Within PBEsol, AgPbBr3 [P1] is found to have an atomic volume of 35.5 Å^3/atom. Within HSE06, TiV$_2$N [P4/nmm] is found to have an atomic volume of 11.4 Å^3/atom. Within HSE06, gamma-MoC ((0001)-plane biaxial strain: -2%) is found to have an atomic volume of 9.8 Å^3/atom. L12 NbZn3 [Pm-3m] was studied in PET-OMat-S (machine-learned potential), where its atomic volume equals 15.3 Å^3/atom. When it is measured, the volume is 15.22 Å³/atom (diffraction).